DFT results

Calculations on NiCeC2 (Amm2) with B3LYP yield a volume of 14.0 Å³/atom. With PBE+D3, we obtain for WTe2 (Pmn21) a volume of 24.8 Å³/atom. When Rb2S (Fm-3m) is measured, the volume is 37.31 Å³/atom (diffraction). With B3LYP, we obtain for antifluorite Rb2S (Fm-3m) a volume of 41.0 Å³/atom. Experimentally, Na (Im-3m) has a volume of 39.49 Å³/atom (293 K, diffraction). With DFT (PBEsol), we obtain for bcc sodium a volume of 36.3 Å³/atom. When Cr2K3P3S12 (P21/c) is measured, the volume is 26.15 Å³/atom (diffraction). With B3LYP, we obtain for Cr2K3P3S12 (P21/c) (remark: it relaxed far from the starting structure) a volume of 30.5 Å³/atom. As measured, Hg3Tl2Te4 (C2/c) has a volume of 31.42 Å³/atom (293 K, diffraction). Calculations on Hg3Tl2Te4 (C2/c) with BEEF-vdW yield a volume of 37.4 Å³/atom. In the lab, Y3Ga5O12 (Ia-3d) shows a volume of 11.55 Å³/atom (diffraction). With revPBE+D3, we obtain for Y3Ga5O12 garnet a volume of 11.8 Å³/atom. As measured, HgIn2S4 (Fd-3m) has a volume of 22.57 Å³/atom (diffraction). Calculations on mercury indium sulfide thiospinel with r2SCAN meta-GGA yield a volume of 23.4 Å³/atom.